DFT results

At the r2SCAN level, Pd5Ge4 (space group R-3) shows a net magnetic moment of 0.0 μB/atom.

At the r2SCAN level, AlFeGe (space group I4mm) shows a formation energy of 0.0 eV/atom.

At the r2SCAN level, InTaF6 (space group Ia-3) shows a flatness of the equilibrium shape of 1, an elongation of the equilibrium shape of 1 and a sphericity of the equilibrium shape of 0.90.

According to RPBE, the (221) surface of yttrium tetraboride (YB<sub>4</sub>) (space group P4/mbm) has an adsorption energy of O by RPBE of -2.37 eV.

According to HSE06+D3, Rb<sub>2</sub>S<sub>4</sub>Se (space group C2) has a volume of 30 Å³/atom.

At the PBEsol level, CsCl-type InRh shows a volume of 16 Å³/atom. Experimentally, it has a volume of 16.32 Å³/atom (diffraction).

At the r2SCAN+U+rVV10 level, KCu3O4 (space group P4/mmm) shows a lead of parallel spins over the best other order of -192.5 meV per magnetic atom.

At the PBEsol level, B<sub>2</sub>TaW (space group C2/m) shows a formation energy of -0.7 eV/atom.

At the r2SCAN level, Lu2BeO4 (space group Pnma) shows a volume of 12 Å³/atom.

At the r2SCAN level, Al<sub>6</sub>Mg<sub>9</sub>Na<sub>8</sub>P<sub>16</sub>Si (space group P1) shows a bulk modulus of 46 GPa.

At the r2SCAN level, the (30-31) surface of VRu3 (space group P63/mmc) shows a surface energy of 2.8 J/m2.

At the r2SCAN level, AlAuPd<sub>6</sub> (space group C2/m) shows a volume of 15 Å³/atom.